DFT results

[rev-vdW-DF2] TlYSe₂ (P6₃/mmc, #194), +1% equibiaxial strain in (0001): calculated lowest direct band-gap energy E_dir = 2.001 eV
[DFT-LDA] 1T-VSe₂ (P3̄m1, #164), +0.8% equibiaxial strain in (0001): mean atomic volume = 19 Å3/atom
[GGA-PBEsol] GaB₃N₄ (P4̄3m, #215): mean atomic volume = 7 Å3/atom
[GGA-PBEsol] W2InGaO8 (Imm2), at 1.5 GPa (remark: without LO-TO splitting): maximum zone-center phonon frequency (no LO-TO splitting) = 769 cm-1
[RS-DDH] Ga₄In₃P₆As (R3m, #160): calculated bandgap energy = 1.3 eV
[GFN1-xTB (tight binding)] Be3ZnSeTe3 (Pm), +2% biaxial strain in the (100) plane: minimum optical phonon frequency ω_min at the Γ point (imaginary modes negative) = 64.80 cm-1
[TASK] YPtSb (F-43m), -2.25% uniaxial strain along [111]: calculated lowest direct band-gap energy E_dir = 0.358 eV; vs expt.: unstrained YPtSb (F-43m): band gap = 0.16 eV (high-temperature resistivity)
[HSE] AuTi₂C (R3m, #160): DOS near EF (about ±0.2 eV) = 0.773 states/eV per atom, average Fermi velocity = 2.289 10⁵ m/s